Formula & Symmetry & Case & Method & Remark & Theoretical smallest direct gap [eV] & experiment \\
\hline
ZnTe(110) slab & - & 10.9 Å film & GLLB-SC & - & 2.645 & bulk ZnTe (F-43m): band gap 2.26 eV (298 K) \\
NaGeI3 & P21/m & sheet, 2 layers & PBE+D3(BJ) & - & 2.680 & - \\
As$_{2}$Se$_{3}$ & C2/m & - & RPBE+D3 & - & 0.649 & As2Se3 (phase not stated): smallest direct gap 2.2 eV (single crystal, optical absorption and photoconduction) \\
ordered Mg$_{0.5}$Cd$_{0.25}$Zn$_{0.25}$O(110) slab & P4mm & 11.1 Å film & HSE06@PBE & - & 3.064 & - \\
ordered YSc$_{0.5}$Al$_{0.5}$N$_{2}$(11$\bar{2}$0) slab & R3m & 8.1 Å film & DFT (PBEsol) & - & 0.537 & - \\
2H-SnS$_{2}$ & - & 2D sheet, 2 layers & B3LYP & - & 2.923 & bulk SnS2 (CdI2 type (C6), P-3m1): smallest direct gap 2.88 eV (direct transition, optical absorption) \\
CdI2-type SnSe$_{2}$ & - & 2D sheet, 1 layer & HSE03 & - & 1.597 & bulk SnSe2 (CdI2 type, P-3m1): smallest direct gap 1.97 eV (single crystal, 77 K, allowed direct transitions, optical absorption edge) \\
ordered AlAs$_{0.5}$Sb$_{0.5}$(11$\bar{2}$0) slab & R3m & 8.5 Å film & PBE+D3 & - & 1.332 & - \\
Sn$_{3}$ZrSe$_{8}$ & P$\bar{3}$m1 & 2D sheet, 2 layers & HSEsol & - & 0.930 & - \\
orthorhombic ZnGeN$_{2}$ & - & - & PBE+D3(BJ) & - & 1.692 & band gap 3.3 eV (approximate value) \\
SnTiO$_{4}$(100) slab & I$\bar{4}$m2 & 5.8 Å film & HSE03 & - & 3.611 & - \\
InScYN$_{3}$ & - & slab cut parallel to the (110) plane, about 10 Å thick & DFT-LDA & - & 0.691 & - \\
ordered WS$_{1.5}$Te$_{0.5}$ & Pmc2$_{1}$ & - & HSE03 & - & 1.679 & - \\
2H-WTe2 & P63/mmc & sheet, 2 layers & PBE+rVV10L & - & 1.058 & - \\
MgO & - & (10-10) film, about 14 Å thick, with Cd for the outermost Mg & HSE06@PBE & - & 2.989 & - \\
vacancy-ordered double perovskite TiCs$_{2}$Cl$_{6}$ & - & - & HSE06 hybrid DFT & - & 3.645 & - \\
β-Cu$_{2}$BaS$_{2}$(100) slab & - & 3.9 Å film & DFT (PBEsol) & - & 0.366 & bulk Cu2BaS2 (α, Pnma): band gap 2.3 eV \\
β-Ge$_{3}$N$_{4}$(0001) slab & - & 4.7 Å film & DFT (PBE) & - & 0.337 & - \\
α-InCuSe$_{2}$(110) slab & - & 8.1 Å film & HSEsol & - & 1.545 & bulk InCuSe2 (chalcopyrite, I-42d): band gap 1.04 eV (300 K) \\
ilmenite SnCdO$_{3}$ & R$\bar{3}$ & - & DFT (PBE) & - & 1.203 & band gap 3.07 eV (ilmenite) \\
PbZnO2 & P21/m & (010) surface, 16.5 Å film & HSE06+D3(BJ) & doubtful: the cells may differ in a second way, such as a distortion that only some of them made, so their differences needn't come from the stated change & 2.899 & - \\
CdS & - & slab cut parallel to the (110) plane, about 10 Å thick, with Se for the outermost S & HSE06@PBE & - & 2.246 & - \\
hexagonal Na3Bi & P63/mmc & (0001) surface, 19.3 Å film & HSE06 hybrid DFT & - & 0.401 & Na3Bi (6-layer polytype, P63/mmc): band gap 0.07 eV (film, 4 layers, 4.5 K, scanning tunnelling spectroscopy) \\
HfSSe & P3m1 & 2D sheet, 5 layers & DFT (PBE) & - & 1.518 & - \\
alpha-quartz GeO2 & P3221 & - & HSE06@PBE & - & 4.935 & band gap 6.6 eV (hexagonal, quartz type) \\
ordered Ge$_{0.5}$Si$_{0.5}$O$_{2}$(010) slab & Pc & 10.2 Å film & PBE0@PBE & - & 6.303 & - \\
AlLiS$_{2}$(11$\bar{2}$0) slab & P3m1 & 11.3 Å film & HSE03 & - & 3.274 & - \\
ordered AlP$_{0.5}$As$_{0.5}$(100) slab & P$\bar{4}$m2 & 17.9 Å film & PBE+D3 & - & 1.379 & - \\
ordered ZnS$_{0.6}$Se$_{0.4}$(11$\bar{2}$0) slab & R3m & 5.8 Å film & DFT (PBEsol) & - & 2.457 & - \\
Li4AgCl5 & I4/mmm & - & DFT (PBEsol) & - & 4.056 & - \\
SnSi$_{2}$(100) slab & I$\bar{4}$m2 & 8.2 Å film, hydrogen-capped & PBE0@PBE & - & 2.107 & - \\
cubic Ag$_{2}$O(111) slab & Pn$\bar{3}$m & 10.9 Å film & HSE06 hybrid DFT & - & 1.499 & bulk Ag2O (Pn-3m): band gap 1.2 eV (approximate value) \\